Simulation summary

Task: estimate the MACE-MPA-0 (machine-learned potential) result for ordered In0.25Ga0.5Al0.25P (space group I-4, #82).
Answer: bulk modulus K 82 GPa

Q: What does GGA-PBEsol give for Cu4NiAl5 (space group P4/mmm, #123)?
A: The V/N is 13 Å³ per atom.

Q: What does r2SCAN+D3(BJ) give for ordered MoReS3.5Te0.5 (space group Pm, #6)?
A: The mean distance between the Mo site and its first-shell neighbors is 2.408 angstrom.

Q: What does mBEEF give for Al4NP2As (space group Pmm2)?
A: The electron band mass is 0.27 mₑ.

Task: estimate the GGA-PBEsol result for Fe6InSi (space group P-6m2, #187).
Answer: magnetic moment per atom 1.6 μB/atom

Q: What does PBEsol+SOC give for L10 CoPt (space group P4/mmm) (+1% uniaxial strain along [001], other dimensions held)?
A: The density of states within about 0.2 eV of the Fermi energy is 1.131 states/eV per atom, the maximum local spin moment is 1.788 μ_B and the maximum on-site orbital magnetic moment (absolute value) is 0.093 μ_B.
Experimentally, CoPt (P4/mmm) has an ordered moment of 1.7 μB (for Co, on a powder).

Q: What does DFT-LDA give for C17H15NS4 (space group P1, #1)?
A: The calculated VBM–CBM gap is 0.8 eV.

Task: estimate the DFT-LDA result for ScGa2 (space group P6/mmm, #191).
Answer: density of states within about 0.2 eV of the Fermi energy 0.374 states/eV per atom and mean carrier speed at the Fermi energy 5.675 10⁵ m/s

Q: What does HSE give for NaFe2BiO6 (space group R3) (spins ferromagnetic)?
A: The magnetic moment per atom is 0.8 μB/atom.

Q: What does HSE give for Pb2HFBr2 (space group P-4m2, #115)?
A: The formation energy from the elements is -1.0 eV per atom.

Task: estimate the MACE-MPA-0 (machine-learned potential) result for FePt6Pd (space group I4/mmm, #139).
Answer: Debye temperature ΘD from the average sound velocity 277.6 K

Q: What does GGA-PBEsol give for Mg4CeNdSi4 (space group I4/mmm, #139) ([110]–[001] shear strain: +2.25%)?
A: The ⟨dNN⟩ is 2.629 angstrom, the shortest Si–X distance (X in the first shell) is 2.279 angstrom and the longest Si–X distance (X = first-shell neighbor) is 2.279 angstrom.